Calculations on α-Zr with LAK yield an elastic constant C33 of 165 GPa, an elastic constant C44 of 43.9 GPa and an elastic constant C66 of 47.6 GPa. In the lab, it shows a C33 of 164.9 GPa (hexagonal, single crystal, 298 K), a C44 of 32 GPa (single crystal, ultrasonic) and a C66 of 43.2 GPa (α, single crystal, 73 K).
Calculations on EuIrGe3 (I4mm, no. 107) with r2SCANh yield an elastic constant C33 of 182 GPa, an elastic constant C44 of 46.8 GPa and an elastic constant C66 of 48.7 GPa.
With r2SCAN+D4, we obtain for B2 RuAl (Pm-3m) an elastic constant C33 of 355 GPa, an elastic constant C44 of 138 GPa and an elastic constant C66 of 138 GPa.
With revPBE, we obtain for GdFeO3 (Pnma, no. 62) an elastic constant C33 of 249 GPa, an elastic constant C44 of 71.4 GPa and an elastic constant C66 of 94.3 GPa.
Calculations on LuNi2B2C (I4/mmm, no. 139) with HSEsol yield an elastic constant C33 of 298 GPa, an elastic constant C44 of 67.9 GPa and an elastic constant C66 of 145 GPa. As measured, it has a C33 of 306.8 GPa (77 K, ultrasonic phase method), a C44 of 59.7 GPa (77 K, ultrasonic phase method) and a C66 of 157.1 GPa (77 K, ultrasonic phase method).
With r²SCAN, we obtain for rhombohedral Sb (R-3m, no. 166) an elastic constant C33 of 31.6 GPa, an elastic constant C44 of 30.1 GPa and an elastic constant C66 of 35.6 GPa. In the lab, it shows a C33 of 44.8 GPa (trigonal, single crystal, 298 K), a C44 of 39.3 GPa (single crystal, 295 K) and a C66 of 34.2 GPa (single crystal, ultrasonic pulse echo).
With r2SCAN+D3, we obtain for body-centered cubic Mo an elastic constant C33 of 509 GPa, an elastic constant C44 of 111 GPa and an elastic constant C66 of 111 GPa. Measurements on it find a C44 of 110 GPa (bcc).
With rVV10, we obtain for ε-FeSi an elastic constant C33 of 378 GPa, an elastic constant C44 of 152 GPa and an elastic constant C66 of 152 GPa. Experiment gives it a C44 of 139.2 GPa (single crystal, 6.5 K, ultrasonic pulse-echo).
With B3LYP, we obtain for CaCu5-type LaNi5 an elastic constant C33 of 194 GPa, an elastic constant C44 of 47.2 GPa and an elastic constant C66 of 36.8 GPa. In experiments on it, the C33 is 230 GPa (hexagonal) and the C44 is 59.9 GPa (hexagonal).
With r2SCANh, we obtain for corundum-type V2O3 an elastic constant C33 of 354 GPa, an elastic constant C44 of 110 GPa and an elastic constant C66 of 100 GPa. Experimentally, V2O3 (R-3c) has a C33 of 316 GPa (high-temperature metallic phase, 298 K) and a C44 of 80 GPa (trigonal, single crystal, 293 K, ultrasonic).
Calculations on cubic BaSnO3 (Pm-3m) with LDA yield an elastic constant C33 of 312 GPa, an elastic constant C44 of 100 GPa and an elastic constant C66 of 100 GPa.
Calculations on B20 CoSi (P213) with r2SCAN0 yield an elastic constant C33 of 348 GPa, an elastic constant C44 of 129 GPa and an elastic constant C66 of 129 GPa. Measurements on it find a C44 of 115.9 GPa (single crystal, 300 K).
Calculations on chalcopyrite CuAlS2 (I-42d, no. 122) with RPBE yield an elastic constant C33 of 104 GPa, an elastic constant C44 of 46.9 GPa and an elastic constant C66 of 46.0 GPa.
Calculations on Li2GeO3 (Cmc2_1, no. 36) with LDA yield an elastic constant C33 of 142 GPa, an elastic constant C44 of 54.1 GPa and an elastic constant C66 of 37.1 GPa.
Calculations on fcc Ir (Fm-3m, no. 225) with optB86b-vdW yield an elastic constant C33 of 610 GPa, an elastic constant C44 of 267 GPa and an elastic constant C66 of 267 GPa. In experiments on it, the C44 is 256 GPa (single crystal, 300 K).
Calculations on rock-salt CaSe (Fm-3m) with MS2 yield an elastic constant C33 of 117 GPa, an elastic constant C44 of 29.0 GPa and an elastic constant C66 of 29.0 GPa.
Calculations on B2 FeAl with BLYP yield an elastic constant C33 of 230 GPa, an elastic constant C44 of 115 GPa and an elastic constant C66 of 115 GPa.
With RPBE, we obtain for rutile ZnF2 an elastic constant C33 of 164 GPa, an elastic constant C44 of 28.3 GPa and an elastic constant C66 of 62.6 GPa. When it is measured, the C33 is 192.2 GPa, the C44 is 39.5 GPa and the C66 is 80.7 GPa.
Calculations on ReB4 (P63/mmc) with r2SCAN+D4 yield an elastic constant C33 of 1074 GPa, an elastic constant C44 of 195 GPa and an elastic constant C66 of 242 GPa.
With r²SCAN, we obtain for cubic TiC an elastic constant C33 of 530 GPa, an elastic constant C44 of 188 GPa and an elastic constant C66 of 188 GPa. Measurements on it find a C44 of 178 GPa (single crystal, 298 K).
Calculations on chalcopyrite CdSiP2 with rev-vdW-DF2 yield an elastic constant C33 of 102 GPa, an elastic constant C44 of 52.9 GPa and an elastic constant C66 of 49.9 GPa.
Calculations on zircon-type HoVO4 with SCAN yield an elastic constant C33 of 329 GPa, an elastic constant C44 of 48.8 GPa and an elastic constant C66 of 18.9 GPa. Experimentally, HoVO4 (I41/amd) has a C33 of 310.5 GPa, a C44 of 48.5 GPa and a C66 of 16.07 GPa.
Calculations on ilmenite FeTiO3 with PBE0 yield an elastic constant C33 of 256 GPa, an elastic constant C44 of 51.2 GPa and an elastic constant C66 of 76.8 GPa.
With HSEsol, we obtain for scheelite-type HfGeO4 an elastic constant C33 of 372 GPa, an elastic constant C44 of 91.2 GPa and an elastic constant C66 of 117 GPa.